DFT results

HfGeSi4N8 in Pm by GGA-PBE -> calculated min. direct gap 2.923 eV
potassium azide (KN3) in P4/mmm by LDA -> atomic volume 15.6 Å3/atom; vs experiment: KN3 (I4/mcm): volume 16.62 Å³/atom (diffraction)
HfVN2 in P-6m2 by r²SCAN (remark: doubtful: it includes the strain energy of another functional's geometry) -> formation energy -1.47 eV/atom
SrLi in Pm-3m by GGA-PBEsol -> density of states N(E) averaged over approximately E_F ± 0.2 eV 1.004 states/eV per atom, mean carrier speed at the Fermi energy 4.988 10⁵ m/s
h-magnesium oxide in P63/mmc by GW (G0W0@PBE) -> calculated bandgap energy 5.63 eV; vs experiment: MgO (magnesia, Fm-3m): band gap 7.8 eV
LaCuCoSn2 in P4/nmm by GGA-PBE -> a 4.533 Å, length of lattice vector c 10.28 Å
L10 TiGa in P4/mmm by r²SCAN -> Debye temperature (elastic) 469.0 K
LiGaSn2O6 in R3 by GGA-PBE -> formation energy -1.71 eV/atom
Mg2ZrTiO6 in I4/m by r²SCAN -> m_e* 0.95 mₑ
BiGaSe2Te, sheet, on the lattice of BiSbSe2Te by LDA (remark: doubtful) -> IP 6.16 eV
Ge4SSeTe2 in Pm, -2% biaxial strain in the (001) plane by LDA (VWN) -> calculated bandgap energy 0.16 eV
wurtzite GaAs in P63mc by GFN1-xTB (tight binding) -> bulk modulus B 56 GPa; vs experiment: GaAs (F-43m): bulk modulus 74.8 GPa